Br5 Pb2 Rb1 (space group I4/mcm) | revPBE+D3 | heat of formation: -1.19 eV per atom
Al1 Ni2 Ti1 (space group Fm-3m), r2SCAN-optimized structure | RPA (remark: from hcp Ti) | heat of formation: -0.59 eV per atom
rock-salt CrN (space group Fm-3m) | LDA | heat of formation: -0.68 eV per atom; vs observed: formation enthalpy = -123.5 kJ/mol (fcc, 298 K)
B1 dysprosium arsenide | PBE0 | heat of formation: -1.78 eV per atom; vs observed: formation enthalpy = -78.1 kcal/mol, or -1.69 eV/atom (NaCl structure)
Ga1 Zr2 (space group I4/mcm) | revPBE | heat of formation: -0.46 eV per atom; vs observed: formation enthalpy = -160.2 kJ/mol (powder, high-temperature direct synthesis calorimetry)
Cd2 O7 Re2 (space group Fd-3m) | r2SCAN+rVV10 | heat of formation: -1.59 eV per atom
Ge1 Te4 Zr1 (space group Cmc2<sub>1</sub>) | vdW-DF2 | heat of formation: -0.47 eV per atom
C3 Fe7 (space group Pnma) | r2SCANh | heat of formation: 0.32 eV per atom
SiS2-type beryllium chloride | BLYP (remark: it relaxed far from the starting structure) | heat of formation: -1.58 eV per atom; vs observed: formation enthalpy = -494 kJ/mol (SiS2 type)
spinel cadmium chromium sulfide (space group Fd-3m) | BEEF-vdW | heat of formation: -0.76 eV per atom
zircon-type lutetium orthovanadate (space group I4<sub>1</sub>/amd) | GGA-PBEsol | heat of formation: -3.04 eV per atom
AlB2-type VB2 (space group P6/mmm) | MACE-MPA-0 (a learned potential that was trained on PBE), at its own relaxed structure and not DFT's | heat of formation: -0.74 eV per atom; vs observed: formation enthalpy = -203.9 kJ/mol (hexagonal)
Cs1 Dy1 Te3 Zn1 (space group Cmcm) | HSEsol | heat of formation: -1.29 eV per atom
iridium triarsenide (IrAs<sub>3</sub>) (space group Im-3) | revPBE+D3 | heat of formation: -0.39 eV per atom
Ir1 Sn1 Zr1 (space group P-62c) | HSE | heat of formation: -0.95 eV per atom
Ruddlesden-Popper strontium orthotitanate | MACE-MPA-0 (a learned potential that was trained on PBE), at its own relaxed structure and not DFT's | heat of formation: -2.99 eV per atom; vs observed: formation enthalpy = -2288 kJ/mol, or -3.387 eV/atom (298 K, Kubaschewski's thermochemical tables)
Ge2 Mn1 Na2 Se6 (space group I4/mcm) | GGA-PBE | heat of formation: -0.57 eV per atom
Heusler Ni2VSn (space group Fm-3m) | BLYP | heat of formation: 0.01 eV per atom
chalcopyrite lithium gallium telluride (space group I-42d) | HSE | heat of formation: -0.75 eV per atom
potassium metavanadate (KVO<sub>3</sub>) (space group Pbcm) | PBE+D3 | heat of formation: -2.37 eV per atom; vs observed: formation enthalpy = -1170 kJ/mol (orthorhombic)
CsCl-type CsI (space group Pm-3m) | PET-OMat (a learned potential that was trained on PBE), at its own relaxed structure and not DFT's | heat of formation: -1.54 eV per atom; vs observed: formation enthalpy = -351 kJ/mol (298 K, thermochemical tables)
cubic potassium trifluorozincate | LAK | heat of formation: -2.98 eV per atom
cubic lead(II) fluoride | r2SCAN+rVV10 | heat of formation: -2.58 eV per atom; vs observed: formation enthalpy = -161.6 kcal/mol (β, 298 K)
ceria (CeO2) (space group Fm-3m) | GGA-PBE | heat of formation: -3.43 eV per atom; vs observed: formation enthalpy = -1090.4 kJ/mol (cubic, 298 K)